Calculations on GeSiO4 in C2/c with rigid-ion Morse (force field) yield a volume of 15 Å^3/atom.
With GFN1-xTB (tight binding), we obtain for α-GaN ((0001) in-plane biaxial strain of +3%) a volume of 14 Å^3/atom. In experiments on unstrained GaN (P63mc), the volume is 11.52 Å³/atom (diffraction).
With PBEsol, we obtain for Ti2BiNaO6 in Fm-3m, No. 225 an enthalpy of formation of -2.4 eV atom⁻¹.
With r2SCAN, we obtain for NbSi4C3Ge2 in P3m1 a density of states within about 0.2 eV of the Fermi energy of 0.290 states/eV per atom.